At the N12 level, Y₅Ga₄ [No. 12] (remark: doubtful: it includes the strain energy of another functional's geometry) shows an E_form of -0.63 eV/atom. According to TASK, a (101̄1)-oriented Sr₆Pt₂Pd surface [No. 162] (14.1 Å film) has a WF of 2.15 eV. At the HSE06 level, a substitutional cobalt impurity at the aluminum site in orthorhombic silver aluminium oxide (1 in 8) shows a calculated widest band gap in the vicinity of the Fermi level of 2.219 eV, a calculated occupied-unoccupied gap of 2.219 eV, a total spin magnetic moment of the cell of 4 Bohr magnetons and a largest atomic spin magnetic moment of 3.041 Bohr magnetons. In the lab, undoped AgAlO2 (Pna21) shows a band gap of 2.95 eV (powder). At the r2SCAN+SOC level, a substitutional aluminum impurity at the germanium site (4-fold site) in Sr₂MgRh₄Ge₃ [No. 21] (1 in 9) shows a mean density of states in a window of roughly ±0.4 eV centred on E_F of 0.387 states/eV per atom. According to PET-MAD-S 1.6 (machine-learned potential), a (1 1 0)-oriented MgZrRhIn surface [No. 216] (7.0 Å film) has a surface energy per unit area of 1.20 J m-2. At the r2SCAN+D3(BJ) level, a substitutional iodine impurity at the selenium site (site 1 of 8) in Hf₃Ta₂S₂Se₈ [No. 1] (1 in 16) shows a unit cell dimension a of 3.631 Å, a cell length b of 9.000 Å, a lattice parameter c of 11.41 Å, a mean dopant–neighbour distance over the 3 closest atoms of 2.979 Å and an atomic volume change ΔΩ/Ω_0 of 2.899 %. At the PET-MAD-S 1.6 (machine-learned potential) level, a (1 0 0)-oriented Pd₆CuAs surface [No. 139] (8.1 Å film) shows a surface energy per unit area of 1.38 J m-2. At the r²SCAN level, a (1 0 0)-oriented VNi₅ surface [No. 65] (3.5 Å film) shows a surface energy per unit area of 2.69 J m-2. At the HSE06 level, a (112̄0)-oriented SnSi₃CGe₃ surface [No. 160] (7.6 Å film) shows a calculated E_g (direct) of 0.520 eV. According to r²SCAN, LaPd₆Te₂ [No. 107] has a unit cell dimension a of 4.171 Å, a lattice parameter c of 21.10 Å, a crystallographic density D_x of 9.343 g/cm3, an average nearest-neighbor distance ⟨d_NN⟩ of 2.728 Å and a shortest interatomic distance of 2.595 Å. At the PBEsol level, UAu₂Al₂ [No. 67] (remark: not the ground state) shows a unit cell dimension a of 5.991 Å, a cell length b of 6.087 Å and a lattice parameter c of 10.47 Å. At the r²SCAN level, Sr₂PtCu₃As₄ [No. 115] shows a mean density of states in a window of roughly ±0.4 eV centred on E_F of 0.384 states/eV per atom. At the HSE06 level, a (0 1 0)-oriented CsAu₂P surface [No. 63] (14.4 Å film) shows an average nearest-neighbor distance ⟨d_NN⟩ of 2.685 Å, a slab thickness d between the centres of the outermost atoms of 11.44 Å and a shortest interatomic distance of 2.353 Å. At the PBEsol level, a (1 0 1)-oriented Rb₂TcCl₂Br₄ surface [No. 139] (17.5 Å film) shows a surface energy per unit area of 0.08 J m-2. According to rVV10, PbO [P4/nmm] has a unit cell dimension a of 4.081 Å and a lattice parameter c of 4.992 Å. Experimentally, it has a = 3.96 Å (litharge (red, α, B10 type)). At the PBEsol level, the (11-20) surface of TiRhGe [P63/mmc] (8.6 Å film) shows a surface energy per unit area of 1.92 J m-2. According to r²SCAN, Cs₂SnZn₂Te₄ [No. 12] has an E_form of -0.78 eV/atom. At the HSE06 level, a substitutional boron impurity at the carbon site in Hf₂CN [No. 160] (1 in 7) shows a ΔE_sub of 1.46 eV. According to PBEsol, a (1 1 0)-oriented CrFeSb₄ surface [No. 10] (5.5 Å film) has a surface energy per unit area of 0.62 J m-2. At the r²SCAN level, a neutral missing aluminum atom in Pt₅Al [No. 123] (54-atom cell) shows an average outward breathing displacement of the defect's nearest neighbours of -0.040 Å and a maximum host-atom displacement of 0.127 Å. According to HSE06, the (100) surface of CaFeNiAs2 [I-4m2] (7.9 Å film) (remark: not the ground state) has a calculated bandgap of 0.00 eV. At the HSEsol level, a (1 0 0)-oriented LaPdSb₂ surface [No. 129] (4.5 Å film) shows a calculated bandgap of 0.00 eV. At the r2SCAN+D3(BJ) level, a (101̄0)-oriented Sc₄RhPd₂Ag surface [No. 166] (5.3 Å film) shows a calculated bandgap of 0.00 eV. At the PET-OMAD-S (machine-learned potential) level, Pb₂SiGe₇ [No. 44] shows an atomic volume of 25.6 A^3/atom.